First-principles data

DFT (r2SCAN) predicts that orthorhombic GdV₃O₆ (Pnma, #62) has a cell volume per atom of 10.9 Å³/atom.
r2SCAN+rVV10 predicts that MgBe12C5N2 (P-3m1) has a cell volume per atom of 6.9 Å³/atom.
HSEsol gives triclinic AlSi₂B₄O₅N₄(OH) (P1̄, #2) a cell volume per atom of 10.4 Å³/atom.
r2SCANh predicts that orthorhombic KTiON (Pca2₁, #29) has a cell volume per atom of 16.2 Å³/atom.
r2SCAN+rVV10 gives Cd4Te3Se (Pmm2) a cell volume per atom of 33.0 Å³/atom.
DFT (r2SCAN) predicts that Sr2PbSnTe4 (R-3m) has a cell volume per atom of 36.0 Å³/atom.
DFT (r2SCAN) predicts that TiPt6Sn (P4/mmm) has a cell volume per atom of 15.7 Å³/atom.
r2SCANh predicts that tetragonal Hf₅TiN₈ (I4̄, #82) (ISPIN = 1) has a cell volume per atom of 10.5 Å³/atom.
HSEsol predicts that cubic NaCd₂₆Se₂₆I (F4̄3m, #216) has a cell volume per atom of 28.4 Å³/atom.
DFT (r2SCAN) predicts that monoclinic BiW₂O₆ (C2/c, #15) has a cell volume per atom of 12.7 Å³/atom.
DFT (r2SCAN) predicts that Pt4Cu3Sb (I4/mmm) has a cell volume per atom of 14.5 Å³/atom.
r2SCAN+rVV10 gives monoclinic Li₂MgGeSe₄ (P2₁, #4) a cell volume per atom of 24.1 Å³/atom.
DFT (r2SCAN) gives TiPd4In3 (Pmmn) a cell volume per atom of 16.9 Å³/atom.
DFT (r2SCAN) gives triclinic Mg₄InGa₇Te₁₆ (P1, #1) a cell volume per atom of 32.9 Å³/atom.
r2SCAN+rVV10 predicts that orthorhombic LiBi₃O₈ (Immm, #71) has a cell volume per atom of 12.8 Å³/atom.
DFT (r2SCAN) gives orthorhombic RuTaO₄ (Cmmm, #65) a cell volume per atom of 11.3 Å³/atom.
hybrid DFT (HSE06) gives monoclinic Bi₂MgPtO₆ (P2₁/c, #14) a cell volume per atom of 12.6 Å³/atom.
r2SCAN+rVV10 gives cubic Na₂HgTe (Fm3̄m, #225) a cell volume per atom of 26.7 Å³/atom.
DFT (r2SCAN) predicts that monoclinic Ca₂AlAsO₆ (P2₁/c, #14) has a cell volume per atom of 10.1 Å³/atom.
r2SCAN+D4 gives triclinic Zn₂FeRu(P₂O₇)₂ (P1̄, #2) a cell volume per atom of 11.0 Å³/atom.
DFT (r2SCAN) predicts that orthorhombic Sr₂Pt₂Al (Fdd2, #43) has a cell volume per atom of 24.1 Å³/atom.
r2SCAN+rVV10 gives monoclinic Na₄P₂Se₆ (C2/m, #12) a cell volume per atom of 25.3 Å³/atom.
DFT (r2SCAN) predicts that Ba2La8Al2O2N3 (P4/mmm) has a cell volume per atom of 25.1 Å³/atom.
r2SCAN+rVV10 predicts that trigonal Cd₃TeSeS (P3m1, #156) has a cell volume per atom of 29.2 Å³/atom.
DFT (r2SCAN) predicts that cubic K₁₅O₈ (F4̄3m, #216) has a cell volume per atom of 22.2 Å³/atom.
DFT (r2SCAN) predicts that hexagonal BaMgGeO₄ (P6₃, #173) has a cell volume per atom of 15.9 Å³/atom.
r2SCAN+rVV10 gives trigonal Li₂VS₂ (P3̄m1, #164) a cell volume per atom of 15.2 Å³/atom.
DFT (r2SCAN) gives monoclinic RbNbB₂O₆ (Pc, #7) a cell volume per atom of 13.9 Å³/atom. In the lab, RbNbB2O6 (Pc) shows a volume of 13.71 Å³/atom (diffraction).
DFT (r2SCAN) gives Y4RhSe3 (Cmmm) a cell volume per atom of 24.3 Å³/atom.
DFT-PBEsol predicts that Ta3B2C2 (P-6m2) has a cell volume per atom of 10.1 Å³/atom.
r2SCAN+rVV10 predicts that cubic Li₃PoF (Pm3̄m, #221) has a cell volume per atom of 15.6 Å³/atom.
DFT (r2SCAN) gives orthorhombic MnTiN₂ (Pna2₁, #33) a cell volume per atom of 12.2 Å³/atom.